Calculated properties

Calculations on GeAl [Cmmm] with LDA yield an average volume per atom of 17.0 Å³ per atom.
Calculations on InGa2As2Bi [P3m1] with SCAN yield a density of electronic states g(E) within roughly 0.2 eV on either side of the Fermi level of 0.179 states/eV per atom.
With r²SCAN, we obtain for ordered Mg<sub>0.2</sub>Cd<sub>0.8</sub>Ag [P4/mmm] ((110) plane strained biaxially by -2%) a density of electronic states g(E) within roughly 0.2 eV on either side of the Fermi level of 0.238 states/eV per atom, an energy relative to the unstrained structure of 8.611 meV/atom and a mean in-plane stress (negative in compression) of -3.765 GPa.
Calculations on cubic potassium fluorosilicate [Fm-3m] ((001) plane strained biaxially by +1%) with r²SCAN yield an average volume per atom of 14.6 Å³ per atom. When unstrained K2SiF6 (Fm-3m) is measured, the volume is 14.99 Å³/atom (diffraction).
Calculations on Na<sub>3</sub>CaLaSe<sub>4</sub> [P-43m] with SevenNet-l3i5 (machine-learned potential) yield a lowest optical phonon frequency at Γ (imaginary shown as negative) of 52.41 cm⁻¹.
With PBE, we obtain for Heusler MnCo<sub>2</sub>Ge an average volume per atom of 11.8 Å³ per atom.
With PBEsol, we obtain for thallium tetrafluoroaluminate (TlAlF<sub>4</sub>) [P4/mmm] (-1.5% [001] uniaxial strain) an average volume per atom of 13.9 Å³ per atom. In experiments on unstrained TlAlF4 (P4/mmm), the volume is 14.23 Å³/atom (diffraction).
With r²SCAN, we obtain for Ba2MnGaO5 [Ima2] a largest on-site spin moment of 3.820 μ_B.
With LDA, we obtain for KBBF (KBe<sub>2</sub>BO<sub>3</sub>F<sub>2</sub>) ((0001) plane strained biaxially by -2.25%) an electron effective mass of 0.59 m0.
Calculations on MgSnN2 [R3m] with LDA (remark: without LO-TO splitting) yield a highest optical phonon frequency at Γ of 678 cm⁻¹.
With r²SCAN, we obtain for Cu<sub>4</sub>In<sub>3</sub>AlO<sub>8</sub> [P2/m] an a of 5.560 Å, a cell length b of 3.183 Å, a length of lattice vector c of 11.67 Å, a calculated density of 6.128 g/cm3, a mean distance to the closest neighbouring atom of 1.907 Å and a β (conventional cell) of 98.73 °.
With PBEsol, we obtain for Mg3SSeTe [P3m1] an electron effective mass of 0.22 m0.
Calculations on Zn<sub>2</sub>GeGa<sub>5</sub> [P3m1] with r²SCAN yield a formation energy from the elements of 0.11 eV per atom.
With PBE+rVV10L, we obtain for hexagonal nickel(II) selenide [P6<sub>3</sub>/mmc] a density of electronic states g(E) within roughly 0.2 eV on either side of the Fermi level of 0.628 states/eV per atom.
Calculations on Zr<sub>3</sub>Si<sub>3</sub>N<sub>8</sub> [P31c] with PBEsol yield an electron effective mass of 1.54 m0.
With SevenNet-l3i5+D3(BJ) (machine-learned potential), we obtain for a sheet of ZrSSe (+2% biaxial strain in its plane) (remark: without LO-TO splitting) a highest optical phonon frequency at Γ of 327 cm⁻¹.
With LDA, we obtain for hexagonal lanthana ((0001) plane strained biaxially by +1.6%) a hole effective mass (harmonic mean over directions) of 1.771 m0.
Calculations on Li<sub>2</sub>N<sub>2</sub>S<sub>3</sub>O<sub>3</sub> [C2] (+2% [100] uniaxial strain) with PBE+D3 (remark: doubtful) yield a hole effective mass (harmonic mean over directions) of 1.994 m0.
Calculations on ordered Ta<sub>0.5</sub>Nb<sub>0.5</sub>N [P3m1] with MACE-MPA-0 (machine-learned potential) yield a bulk modulus B<sub>0</sub> of 227 GPa.
Calculations on W<sub>5</sub>Ge<sub>3</sub> [P6<sub>3</sub>/mcm] ((10-10) plane strained biaxially by +1%) with PBEsol yield a length of lattice vector c of 5.195 Å, a calculated density of 15.48 g/cm3, a mean distance to the closest neighbouring atom of 2.554 Å, a shortest W nearest-neighbour distance of 2.531 Å, a distance from tungsten to the furthest atom in its first coordination sphere of 3.257 Å and a strain perpendicular to the (10-10) plane of -0.992 %.
Calculations on KBeSb [P6<sub>3</sub>/mmc] with LAK yield an average volume per atom of 28.4 Å³ per atom.
With SevenNet-l3i5 (machine-learned potential), we obtain for Si4GeC3 [P-43m] (+1% uniaxial strain along [111]) an energy relative to the unstrained structure of 0.913 meV/atom and a uniaxial stress σ (positive in tension) of 2.289 GPa.
Calculations on KCNS [Pbcm] with LAK (remark: doubtful) yield an electron effective mass of 1.19 m0.
Calculations on VFe [Pm-3m] with PBEsol yield an elastic modulus C<sub>12</sub> of 204.9 GPa, an elastic modulus C<sub>44</sub> of 75.24 GPa, a largest on-site spin moment of 0.903 μ_B, a Poisson's ratio from the Hill-averaged bulk and shear moduli of 0.378, a polycrystalline longitudinal elastic wave velocity v<sub>l</sub> of 6.424 km s⁻¹ and a transverse elastic wave velocity in the polycrystal of 2.841 km s⁻¹. When VFe (Pm-3m) is measured, the ordered moment is 0.91 μB (for Fe, ordered alloy, average Fe moment).